DFT results

r²SCAN predicts that cubic perovskite potassium lead tribromide has a C44 of 3.36 GPa and an isotropic Poisson ratio (VRH) of 0.330. WC predicts that Ca1 Zn5 (P6/mmm) has a DOS near EF (about ±0.2 eV) of 0.346 states/eV per atom. optB88-vdW gives S1 Se1 W1 (P-6m2) an atomic volume of 19.8 Å3/atom. CHGNet 0.3.0 (machine-learned potential) predicts that indium arsenide (remark: without LO-TO splitting) has a top zone-centre optical mode of 125 cm^-1. Experiment gives it a highest zone-centre phonon of 217.3 cm⁻¹ (zinc blende, 300 K, Raman). GFN1-xTB (tight binding) predicts that Mo1 Se4 Ti1 (P-6m2) (remark: doubtful: it relaxed to a cell whose proportions differ from the given one's by over 8%) has an atomic volume of 19.8 Å3/atom. SCAN gives indium (Pm-3m) a DOS near EF (about ±0.2 eV) of 0.506 states/eV per atom and a mean carrier speed at the Fermi energy of 13.86 10⁵ m/s. LDA predicts that ordered In0.5Ga0.5AlO3 (Cm) has a length of lattice vector a of 11.36 Å, a b-axis length of 2.985 Å, a unit-cell parameter c of 6.178 Å, a crystal density of 5.497 g/cm3, a mean nearest-neighbour (NN) spacing of 1.869 Å and a β (conventional cell) of 105.2 °. PBEsol predicts that Au1 Pt1 (P-6m2) has an atomic volume of 16.0 Å3/atom. r²SCAN predicts that Co2 Ni1 Ru1 Si8 (Cm) (sheared by +4.5% between the [001] and [010] axes) has a mean nearest-neighbour (NN) spacing of 2.305 Å, a shortest Ru nearest-neighbour distance of 2.394 Å and a largest Ru–ligand distance in the first coordination shell of 2.435 Å. AM05 predicts that Hf1 Mn1 O6 Sr2 (I4/m) (remark: doubtful) has a hole conductivity effective mass (directional harmonic mean) of 2.887 m₀. r²SCAN gives lead iron tantalate (P4/mmm) (remark: not the ground state) a DOS near EF (about ±0.2 eV) of 0.096 states/eV per atom, a DOS spin polarization near EF of -55.12 % and a highest spin magnetic moment among all atomic sites of 4.042 Bohr magnetons. Experimentally, Pb2FeTaO6 (alloy, R3m) has an ordered moment of 3.08 μB (for Fe, 10 K, neutron powder diffraction). PBE gives ordered In0.2Ga0.2Al0.6N (R3m) (-2% equibiaxial strain in (0001)) a length of lattice vector a of 3.152 Å, a unit-cell parameter c of 40.11 Å, a crystal density of 4.842 g/cm3, a mean nearest-neighbour (NN) spacing of 1.917 Å, a shortest N nearest-neighbour distance of 1.866 Å and a largest N–ligand distance in the first coordination shell of 2.077 Å. LDA gives Sn2SbVO6 (Pmm2) a magnetization M of 0.07 μB per atom. PET-MAD-S 1.6 (machine-learned potential) predicts that N6 Nb5 Zr1 (R32) has an atomic volume of 10.9 Å3/atom. PBEsol predicts that corundum-type chromia (+1% equibiaxial strain in (0001)) has an atomic volume of 9.4 Å3/atom. In the lab, unstrained Cr2O3 (R-3c) shows a volume of 9.64 Å³/atom (298 K, diffraction). PBE gives a two-dimensional structure of ordered VS0.5Se1.5 (lattice parameters set to W2SSe3 values) a highest spin magnetic moment among all atomic sites of 0.861 Bohr magnetons. PBEsol gives Ge1 Mg1 Na2 O4 (C2/m) (+1.5% equibiaxial strain in (001)) an energy relative to the unstrained structure of 3.210 meV/atom and a mean in-plane stress (negative in compression) of 3.542 GPa. PET-OMat-S (machine-learned potential) gives ordered NiSi0.25Ge0.75 (Pmn2_1) (ε_[001] = +3%, uniaxial) an energy relative to the unstrained structure of 3.472 meV/atom and a stress along the uniaxial loading direction (positive for tension) of 2.799 GPa. PBE gives Co3 Dy12 Mn2 Pb1 (Immm) an atomic volume of 24.6 Å3/atom. PBEsol predicts that Mg3 Na2 P2 S1 (P4/mmm) has a length of lattice vector a of 3.847 Å, a unit-cell parameter c of 10.14 Å, a crystal density of 2.356 g/cm3, a mean nearest-neighbour (NN) spacing of 2.613 Å, a shortest Na nearest-neighbour distance of 2.720 Å and a largest Na–ligand distance in the first coordination shell of 3.283 Å. rev-vdW-DF2 predicts that Ge1 O2 Pb1 (C2/m) (under 3 GPa) has an atomic volume of 15.9 Å3/atom. LDA gives β-silicon nitride (remark: doubtful: it includes the strain energy of another functional's geometry) an E − E(I-43d) of -79.24 meV/atom. PBE+U predicts that Cr2 Na1 O8 Rh3 (R3m) has a length of lattice vector a of 6.273 Å and a unit-cell parameter c of 14.60 Å. r²SCAN gives Cu2Sb-type dimanganese antimonide (ε_[001] = +3%, uniaxial) a magnetization M of 0.00 μB per atom. In the lab, unstrained Mn2Sb (P4/nmm) shows a saturation moment per atom of 0.627 μB (0 K, absolute saturation). PBEsol+D3(BJ) predicts that H2 O3 Se1 (P1) (under 6 GPa) has a me* of 0.79 m₀. r²SCAN gives Bi1 Ca4 Sn1 (P4mm) a DOS near EF (about ±0.2 eV) of 0.692 states/eV per atom. PBE predicts that ordered AlSe0.5S0.5 (Pmn2_1) (ε_[001] = -1%, uniaxial) has an atomic volume of 25.5 Å3/atom. MACE-MPA-0 (machine-learned potential) predicts that α-LiBi (ε_[100] = +1.6%, uniaxial) (remark: without LO-TO splitting) has a top zone-centre optical mode of 237 cm^-1. PBEsol gives Co3 Ni1 Si8 (Cmmm) a length of lattice vector a of 7.517 Å, a b-axis length of 10.65 Å, a unit-cell parameter c of 3.764 Å, a crystal density of 5.070 g/cm3, a mean nearest-neighbour (NN) spacing of 2.293 Å and a shortest Co nearest-neighbour distance of 2.287 Å. LDA gives ordered GaTe0.25Se0.5S0.25 (P3m1) (-1.5% equibiaxial strain in (0001)) a theoretical Eg of 0.36 eV. PBEsol gives α-beryllium oxide (ε_[0001] = -1.5%, uniaxial) (remark: without LO-TO splitting) a top zone-centre optical mode of 877 cm^-1. Experimentally, unstrained BeO (bromellite, P63mc) has a highest zone-centre phonon of 1097 cm⁻¹ (Raman). PBE predicts that gallium phosphide (-1% equibiaxial strain in (001)) has a static k value of 12.8. In experiments on unstrained GaP (zincblende, F-43m), the static permittivity is 11.1 (300 K).